Calculations on the point defect Au_Sb (5-fold site) in stibnite antimony(III) sulfide (substitution level 1/16) with DD-r2SCANH yield a computed widest gap near the Fermi level of 0.901 eV and a computed gap between filled and empty levels of 0.901 eV. In the lab, undoped Sb2S3 (antimonite, Pnma) shows a band gap of 1.7 eV.
With PBEsol, we obtain for the neutral point defect Zn_Hf in Hf4CuZn in P4/mcc (periodic cell with 24 atoms) a density of states within about 0.4 eV of the Fermi level of 1.001 states/eV per atom.
With HSE06, we obtain for a (010) slab of yttrium orthoniobate (YNbO4) in P2/c (t_film = 5.4 Å) a computed band gap of 5.60 eV. As measured, bulk YNbO4 (C2/c) has a band gap of 4.4 eV (transmittance).
Calculations on Mg4ScRh5 in P4/mmm with HSE06 yield a computed band gap of 0.00 eV.
With PBEsol, we obtain for rutile VO2 in P42/mnm a density of states within about 0.4 eV of the Fermi level of 0.548 states/eV per atom, a spin polarisation near the Fermi level of 69.05 % and a largest spin moment on one atom of 1.015 μB.
Calculations on a (010) slab of Zr2CoGe2 in C2/m (t_film = 5.9 Å) with PBEsol yield a surface energy of 2.32 J/m².
Calculations on Sc4Co6InGa in P-3m1 with PBEsol yield a volume of 14.2 Å³ per atom.
With SevenNet-l3i5 (machine-learned potential), we obtain for the neutral point defect F_i in SnZnGe2O6 in R3 (pure-element reservoirs, 40-atom supercell) a defect formation energy of -1.48 eV.